First-principles data

With HSE06 hybrid DFT, we obtain for YMoN₃ (No. 15) a theoretical smallest valence-to-conduction band separation at the same k-point of 3.20 eV and a theoretical band gap with SOC of 2.97 eV.

With r2SCAN meta-GGA, we obtain for the ZrIr(1 1 1) surface (No. 51) a surface formation energy of 1.81 J m⁻².

Calculations on the CaGa₂Si₂(01-11) surface (No. 164) with r2SCAN meta-GGA yield a work function Φ of 3.65 eV.

With r2SCAN+rVV10, we obtain for MgMoTeO6 (P21212) an atomic volume of 12.9 Å^3/atom. When it is measured, the volume is 13.12 Å³/atom (296 K, diffraction).

With r2SCAN meta-GGA, we obtain for InPF6 (R-3) an energy gain upon hole self-trapping of 1.90 eV and a position of the hole polaron level relative to the valence band edge of 4.24 eV.

Calculations on CsPr₃Ru₆Ir₂Si₆Sb₂ (No. 115) with r2SCAN meta-GGA yield a shear elastic modulus of 55 GPa and an elastic modulus of 136 GPa.

With r2SCAN meta-GGA, we obtain for Tl₂HfO₃ (No. 11) a ρ of 7.84 g cm⁻³, a formation energy with respect to competing phases of 55 meV per atom and an atomisation energy per atom of 5.35 eV/atom.

With r2SCAN meta-GGA, we obtain for the W₃₅C₃₇(2 0 1) surface (No. 8) a surface formation energy of 3.58 J m⁻².

Calculations on Zr₂CO (No. 194) with r2SCAN meta-GGA yield a formation energy per atom of -1.92 eV/atom.

With r2SCAN meta-GGA, we obtain for Ba4Sn3O10 (C2/c) a formation energy per atom of -2.30 eV/atom.

Calculations on Li₃NbS₄ (No. 121) with HSE06 hybrid DFT yield a theoretical smallest valence-to-conduction band separation at the same k-point of 3.58 eV and a theoretical band gap with SOC of 3.37 eV.

With DFT (PBEsol), we obtain for Ba3NTe (Cmcm) a formation energy per atom of -0.98 eV/atom.